First-principles data

| Crystal | Space group | System | Method | Remark | Result | lab value |
|---|---|---|---|---|---|---|
| CaOs2Al3 | P4/mmm | - | PBEsol | without LO-TO splitting | maximum zone-center phonon frequency (no LO-TO splitting) 367 cm^-1 | - |
| CdZn4SSe4 | R3m | - | GAM | - | hole effective mass mh* harmonically averaged over directions 0.358 mₑ | - |
| Ag4AuSn | C2 | - | r²SCAN | - | ΔHf -0.02 eV per atom | - |
| ordered Ge1.5Sn0.5O3 | R-3 | - | r²SCAN | doubtful | bulk modulus B 133 GPa | - |
| MgSnO2 | I4mm | +1% biaxial strain in the (100) plane, other dimensions held | HSE06+D3 | - | avg. NN distance rNN 2.055 angstrom; smallest first-neighbour distance of oxygen 2.018 angstrom; distance from oxygen to the furthest atom in its first coordination sphere 2.161 angstrom | - |
| Bi2S2Te | C2/m | - | N12 | - | calculated electronic band gap 1.18 eV | - |
| ordered Mg0.25Cd0.75At2 | I-42m | - | rVV10 | - | cell volume per atom 43.9 Å^3/atom | - |
| wurtzite BeSe | - | - | HSE06 | - | calculated electronic band gap 4.16 eV | BeSe (F-43m): band gap = 4.0 eV |
| InNbO4 | Pnc2 | -1.2% biaxial strain in the (001) plane | PBEsol | - | static dielectric constant 19.9 | - |
| NaLi2InP2 | P-3m1 | - | PBEsol+SOC | - | cell volume per atom 17.7 Å^3/atom | - |
| Be4Si3CN8 | C2 | -3.6% uniaxial strain along [001] | PBEsol | - | wavenumber of the lowest-lying optical phonon at the Brillouin zone centre (negative if imaginary) 187.0 cm^-1; average high-frequency dielectric constant 4.594; n∞ (orientational average) 2.143 | - |
| Pb2CdSe3 | P-3m1 | - | PBEsol | - | bulk modulus B 59 GPa | - |
| ordered ZnS0.5Te0.5 | P3m1 | -2.4% biaxial strain in the (11-20) plane | HSE06 | - | lattice parameter a 4.043 angstrom; c lattice constant 19.62 angstrom; density 5.096 g/cm3; avg. NN distance rNN 2.413 angstrom; smallest first-neighbour distance of sulfur 2.309 angstrom; distance from sulfur to the furthest atom in its first coordination sphere 2.456 angstrom | - |
| Ag2HgSiS4 | I-42m | - | WC | - | ΔHf -0.35 eV per atom | - |
| Li3SbS4 | P-43m | +0.5% biaxial strain in the (001) plane | HISS | - | calculated electronic band gap 2.76 eV | - |
| CaMgZn2Al | I-4m2 | +1.5% biaxial strain in the (001) plane | LDA | - | DOS within ~0.2 eV of EF 0.496 states/eV per atom | - |
| AlB4N5 | I-4m2 | at 2.5 GPa | r²SCAN | - | wavenumber of the lowest-lying optical phonon at the Brillouin zone centre (negative if imaginary) 256.8 cm^-1; κl,avg (300 K) 250.2 W/mK; phonon thermal conductivity κph in the plane normal to c at 300 K 305.8 W/mK; average κL at 300 K (isotopically pure) 293.4 W/mK | - |
| 4H-SnS2 | P63mc | at 4.5 GPa | r²SCAN+rVV10 | - | cell volume per atom 20.8 Å^3/atom | - |
| hcp Ru | P63/mmc | -2% uniaxial strain along [1-100] | r²SCAN | doubtful | strain energy per atom 8.941 meV atom⁻¹ | - |
| KLuSe2 | P-3m1 | - | HSE06 | - | lattice parameter a 4.102 angstrom; c lattice constant 7.836 angstrom; density 5.409 g/cm3; avg. NN distance rNN 2.965 angstrom; Se–neighbour distance averaged over the 3 closest atoms 2.841 angstrom | - |
| RbLi2BiBr3Cl3 | P1 | +1% biaxial strain in the (100) plane | LDA | - | cell volume per atom 29.9 Å^3/atom | - |
| ScGaAlN3 | P3m1 | +0.5% uniaxial strain along [1-100] | M06-SX | - | calculated electronic band gap 2.86 eV | - |
| Ga3BNAs3 | Pmm2 | - | PBEsol | without LO-TO splitting | maximum zone-center phonon frequency (no LO-TO splitting) 602 cm^-1 | - |
| BaPdAlSi2 | I4mm | - | PBEsol | - | resistivity–mean free path product in the basal plane 18.61 10⁻¹⁶ Ω m²; ρλ product along [001] 17.57 10⁻¹⁶ Ω m²; ν (Hill average) 0.268; polycrystalline P-wave velocity 5.130 km s⁻¹; polycrystalline shear wave velocity 2.890 km s⁻¹; elastic Debye temperature θD 351.9 K | - |
| CsBr | P63/mmc | started as P63/mmc | HSE06 | - | calculated electronic band gap 5.03 eV | CsBr (Pm-3m): band gap = 7.3 eV |
| Mn2FeAl3 | P4/mmm | - | r²SCAN | - | DOS within ~0.2 eV of EF 0.602 states/eV per atom; spin polarization near the Fermi level -36.33 %; maximum local spin moment 3.127 μB | - |
| YZn2Ge | P4/mmm | - | SCAN+rVV10 | - | DOS within ~0.2 eV of EF 0.264 states/eV per atom; avg. Fermi velocity vF 9.703 10⁵ m/s | - |
| Sc2VMoGa2 | P-4m2 | - | r²SCAN | - | ΔHf -0.45 eV per atom | - |
| LiHg2TlTe2Se2 | C2 | - | GAM | - | calculated electronic band gap 0.00 eV | - |
| TiMoN2 | Amm2 | - | r²SCAN+D3(BJ)+SOC | - | DOS within ~0.2 eV of EF 0.220 states/eV per atom | - |
| Ba2BiInS5 | Cmc21 | - | r²SCAN | - | ΔHf -1.51 eV per atom | - |
| CaTlSbBr2Cl4 | C2 | -1.5% uniaxial strain along [001] | r²SCAN | without LO-TO splitting | maximum zone-center phonon frequency (no LO-TO splitting) 239 cm^-1 | - |